When ordered Al0.5Ga0.5N in P4/mmm (superlattice, 3/3 stacking) is calculated with DSH, the computed Eg is 3.59 eV. When ordered In0.2Ga0.6Al0.2Sb in R3m is calculated with HISS, the computed Eg is 0.70 eV. When VTi2WC4 in Pmm2 (using the WMo2VC4 cell parameters) is calculated with DFT-HSE06, the computed Eg is 0.00 eV. We ran HSE12s on ThSiSe in I4/mmm and found that its computed Eg is 0.00 eV. When Zn2MgTe3 in C222_1 is calculated with DD-RSH-CAM, the computed Eg is 2.82 eV. We ran evGW0@r2SCAN on Pb2HfGeO8 in Cmm2 and found that its computed Eg is 1.26 eV. We ran HSE06+D3(BJ) on TiS3 in Cmcm ((010)-plane biaxial strain: +1.5%, cell clamped out of plane) and found that its computed Eg is 1.00 eV. When unstrained TiS3 (P21/m) is measured, the band gap is 1.0 eV. When SnMgF6 in Fm-3m (at 4 GPa) is calculated with DFT-HSE06, the computed Eg is 7.86 eV. We ran DFT-PBEsol on Al4Ta2Zr in I4/mmm and found that its computed Eg is 0.00 eV. When Ti3HfCN in Amm2 is calculated with DFT-HSE06, the computed Eg is 0.00 eV. We ran DFT-HSE06 on CdAg2Se4 in I4_1/a (remark: doubtful: the cell's symmetry or starting geometry may have kept it from a lower structure) and found that its computed Eg is 0.00 eV. When CaHN in Pnma is calculated with DFT-HSE06, the computed Eg is 3.41 eV.